Simulation summary

orthorhombic intermetallic Pd6Cu2Zn (space group Fmmm) / HSE12s / calculated band gap E_g: 0.00 eV
tetragonal Cs2TlCl5 (cesium thallium chloride) (space group I4mm), -0.75% [110] uniaxial strain / hybrid DFT (HSE06) / calculated band gap E_g: 3.61 eV
orthorhombic HfNiGe2 (hafnium nickel germanide) (space group Pmn21), +1.5% (100) biaxial strain / DFT (PBEsol) / calculated band gap E_g: 0.00 eV
monoclinic intermetallic Ag7Pb3 (space group C2/m), 2.5 GPa / DFT (r2SCAN) / calculated band gap E_g: 0.00 eV
orthorhombic Ba3Sn2O7 (barium tin oxide) (space group Cmmm), -1.6% (100) biaxial strain / mBEEF / calculated band gap E_g: 2.64 eV
tetragonal Sr2CoO3Cl (space group P4/nmm), FM state / HISS / calculated band gap E_g: 0.00 eV
monoclinic CuNbO3 (copper niobium oxide) (space group C2/m), +1% [001] uniaxial strain / hybrid DFT (HSE06) / calculated band gap E_g: 2.26 eV [lab value: unstrained CuNbO3 (monoclinic, C2/m): band gap 2.0 eV]
Ta5Ru (space group Cmmm), +1.5% shear strain between [010] and [100] / hybrid DFT (HSE06) / calculated band gap E_g: 0.00 eV
La3CuSnSe7 (space group P63) / PBEsol0 / calculated band gap E_g: 2.92 eV
CdTiO3 (space group Pnma), -1.6% uniaxial strain along [001] / evGW0@r2SCAN / calculated band gap E_g: 3.85 eV [lab value: unstrained CdTiO3 (Pnma): band gap 2.8 eV (powder, diffuse reflectance)]
Cu6Sn (space group R-3m) / LDA (VWN) / calculated band gap E_g: 0.00 eV
orthorhombic CaFeGe2 (calcium iron germanide) (space group Cmcm) / PBEsol+DMFT / calculated band gap E_g: 0.00 eV